First-principles data

Q: What does DFT (r2SCAN) give for tetragonal manganese(IV) oxide (MnO2) (P42nm) ((001) in-plane biaxial strain of -1.5%)?
A: The cell parameter a is 4.326 Å, the unit-cell edge length c is 2.895 Å, the mass density is 5.330 g/cm3, the average nearest-neighbor distance ⟨dNN⟩ is 1.862 Å, the minimum distance from O to its nearest neighbors is 1.862 Å and the largest O–ligand distance in the first coordination shell is 1.884 Å.
Experiment gives unstrained MnO2 (pyrolusite, P42/mnm) a density of 5 g/cm³ (specific gravity).

Q: What does DFT (PBEsol) give for orthorhombic BST 50/50 (BaSrTi2O6) (Amm2) (at a pressure of 8 GPa)?
A: The cell parameter a is 7.761 Å, the b is 5.490 Å, the unit-cell edge length c is 5.490 Å, the mass density is 5.916 g/cm3, the average nearest-neighbor distance ⟨dNN⟩ is 2.089 Å and the minimum distance from Sr to its nearest neighbors is 2.702 Å.

Task: estimate the PBE+U result for Ag2NiP2O7 (C2/c).
Answer: cell parameter a 16.90 Å, b 5.010 Å, unit-cell edge length c 9.084 Å and angle β between the conventional lattice vectors a and c 115.7 deg

Q: What does DFT (PBE) give for orthorhombic NbNiC (Pmma)?
A: The cell parameter a is 9.797 Å, the b is 3.102 Å and the unit-cell edge length c is 6.456 Å.

Task: estimate the DFT (PBE) result for orthorhombic titanium(IV) oxide (TiO2) (Pnma).
Answer: cell parameter a 5.983 Å, b 3.772 Å, unit-cell edge length c 9.064 Å, mass density 2.593 g/cm3, average nearest-neighbor distance ⟨dNN⟩ 1.843 Å and smallest separation between any titanium atom and another atom 1.788 Å
In experiments on TiO2 (rutile, P42/mnm), the density is 4.23 g/cm³ (natural mineral).

Q: What does DFT (PBE) give for antifluorite dirubidium selenide (Fm-3m)?
A: The cell parameter a is 8.121 Å, the mass density is 3.100 g/cm3, the average nearest-neighbor distance ⟨dNN⟩ is 3.516 Å, the minimum distance from Rb to its nearest neighbors is 3.516 Å and the largest Rb–ligand distance in the first coordination shell is 3.516 Å.
In the lab, it shows a = 8.01 Å (quoted from the D'Ans-Lax handbook) and a density of 3.22 g/cm³.

Task: estimate the DFT (PBEsol) result for a sheet of BiSbSeTe2.
Answer: cell parameter a 4.209 Å, average nearest-neighbor distance ⟨dNN⟩ 2.963 Å and vertical distance between the top and bottom atoms 7.311 Å

Task: estimate the DFT (PBEsol) result for PtNiCu3 (R3m) (+2% biaxial strain in the (0001) plane).
Answer: cell parameter a 2.662 Å, unit-cell edge length c 30.39 Å, mass density 11.87 g/cm3, average nearest-neighbor distance ⟨dNN⟩ 2.504 Å, minimum distance from Pt to its nearest neighbors 2.616 Å and largest Pt–ligand distance in the first coordination shell 2.662 Å

Q: What does DFT (PBEsol) give for orthorhombic FeCoPtNi (Pmmm)?
A: The cell parameter a is 3.588 Å, the b is 3.606 Å, the unit-cell edge length c is 3.682 Å, the mass density is 12.84 g/cm3 and the average nearest-neighbor distance ⟨dNN⟩ is 2.544 Å.

Task: estimate the DFT (PBE) result for cotunnite-type calcium dihydride (Pnma) ((010) in-plane biaxial strain of -1.6%).
Answer: cell parameter a 5.807 Å, b 3.604 Å, unit-cell edge length c 6.657 Å, mass density 2.007 g/cm3, average nearest-neighbor distance ⟨dNN⟩ 2.271 Å and minimum distance from Ca to its nearest neighbors 2.228 Å
In the lab, CaH2 (Pnma) shows a = 5.945, b = 3.592, c = 6.805 Å (powder X-ray diffraction, on the paper's own axes). In the lab, unstrained CaH2 (Pnma) shows a density of 1.9 g/cm³ (298 K).

Task: estimate the DFT (PBEsol) result for Mg6CdZnO8 (P4/mmm).
Answer: cell parameter a 4.325 Å, unit-cell edge length c 8.581 Å, mass density 4.673 g/cm3, average nearest-neighbor distance ⟨dNN⟩ 2.103 Å, minimum distance from O to its nearest neighbors 2.016 Å and largest O–ligand distance in the first coordination shell 2.275 Å

Task: estimate the DFT (PBE) result for WZ indium monoarsenide.
Answer: cell parameter a 4.368 Å, unit-cell edge length c 7.175 Å, mass density 5.315 g/cm3, average nearest-neighbor distance ⟨dNN⟩ 2.678 Å, minimum distance from As to its nearest neighbors 2.678 Å and largest As–ligand distance in the first coordination shell 2.687 Å
When it is measured, a = 4.274 Å (wurtzite). When InAs (sphalerite, F-43m) is measured, the density is 5.66 g/cm³.

Q: What does DFT (PBEsol) give for orthorhombic lead metatantalate (PbTa2O6) (Pnma) (-0.8% [001] uniaxial strain)?
A: The cell parameter a is 11.12 Å, the b is 7.657 Å, the unit-cell edge length c is 5.620 Å, the mass density is 9.236 g/cm3, the average nearest-neighbor distance ⟨dNN⟩ is 2.010 Å and the minimum distance from Pb to its nearest neighbors is 2.532 Å.

Q: What does DFT (PBEsol) give for FeGa2Te4 (P-42m) (remark: not the ground state)?
A: The cell parameter a is 5.852 Å, the unit-cell edge length c is 5.955 Å, the mass density is 5.745 g/cm3 and the average nearest-neighbor distance ⟨dNN⟩ is 2.582 Å.

Task: estimate the DFT (PBEsol) result for monoclinic ZrTiN2 (P2/m) (-1.2% [001] uniaxial strain).
Answer: cell parameter a 5.386 Å, b 3.118 Å, unit-cell edge length c 10.18 Å, mass density 6.589 g/cm3, average nearest-neighbor distance ⟨dNN⟩ 2.165 Å and minimum distance from Ti to its nearest neighbors 2.114 Å

Q: What does DFT (r2SCAN) give for monoclinic Ca4GeN4 (P21/c)?
A: The cell parameter a is 9.231 Å, the b is 6.027 Å, the unit-cell edge length c is 11.11 Å, the mass density is 3.466 g/cm3, the average nearest-neighbor distance ⟨dNN⟩ is 2.114 Å and the angle β between the conventional lattice vectors a and c is 116.3 deg.
In experiments on it, a = 9.282, b = 6.043, c = 11.161 Å (on the paper's own axes).

Q: What does PBE+U give for orthorhombic EuCoAl4 (Pmma)?
A: The cell parameter a is 7.749 Å, the b is 4.004 Å and the unit-cell edge length c is 7.084 Å.

Task: estimate the DFT (PBEsol) result for hexagonal TaMo2N3 (P-6m2) (-1% [0001] uniaxial strain).
Answer: cell parameter a 2.862 Å, unit-cell edge length c 16.93 Å, mass density 11.47 g/cm3, average nearest-neighbor distance ⟨dNN⟩ 2.166 Å, minimum distance from N to its nearest neighbors 2.148 Å and largest N–ligand distance in the first coordination shell 2.205 Å

Task: estimate the DFT (PBE) result for tetragonal Fe2CoNi (P4/mmm) ((001) in-plane biaxial strain of +0.5%).
Answer: cell parameter a 2.906 Å, mass density 8.234 g/cm3, average nearest-neighbor distance ⟨dNN⟩ 2.467 Å, minimum distance from Co to its nearest neighbors 2.465 Å, largest Co–ligand distance in the first coordination shell 2.906 Å and lattice strain perpendicular to the (001) planes -0.838 %

Task: estimate the DFT (PBEsol) result for hexagonal zirconium(IV) carbide (ZrC) (P63mc) ((0001) in-plane biaxial strain of -1%).
Answer: cell parameter a 3.614 Å, unit-cell edge length c 44.92 Å, mass density 5.399 g/cm3, average nearest-neighbor distance ⟨dNN⟩ 2.170 Å, minimum distance from C to its nearest neighbors 2.150 Å and largest C–ligand distance in the first coordination shell 2.206 Å
When unstrained ZrC (NaCl type, Fm-3m) is measured, the density is 6.63 g/cm³ (theoretical density).

Q: What does DFT (PBEsol) give for rhombohedral Sc2Al3In3O12 (R3)?
A: The cell parameter a is 5.199 Å, the unit-cell edge length c is 27.44 Å, the mass density is 5.484 g/cm3 and the average nearest-neighbor distance ⟨dNN⟩ is 1.956 Å.

Q: What does DFT (PBE) give for orthorhombic In2Ga2AlSb5 (Imm2) ((001) in-plane biaxial strain of +1.5%)?
A: The cell parameter a is 4.591 Å, the b is 22.90 Å, the unit-cell edge length c is 6.282 Å, the mass density is 5.053 g/cm3, the average nearest-neighbor distance ⟨dNN⟩ is 2.743 Å and the minimum distance from Al to its nearest neighbors is 2.720 Å.

Task: estimate the DFT (PBE) result for monoclinic TiMoPt2Ni2 (C2/m) ((001) in-plane biaxial strain of -1%).
Answer: cell parameter a 8.702 Å, b 2.733 Å, unit-cell edge length c 7.673 Å, mass density 12.93 g/cm3, average nearest-neighbor distance ⟨dNN⟩ 2.632 Å and minimum distance from Ti to its nearest neighbors 2.687 Å

Task: estimate the DFT (LDA) result for rhombohedral InAlPSb (R3m) ((0001) in-plane biaxial strain of +2%).
Answer: cell parameter a 4.270 Å, unit-cell edge length c 20.68 Å, mass density 4.492 g/cm3, average nearest-neighbor distance ⟨dNN⟩ 2.560 Å, minimum distance from Al to its nearest neighbors 2.534 Å and largest Al–ligand distance in the first coordination shell 2.639 Å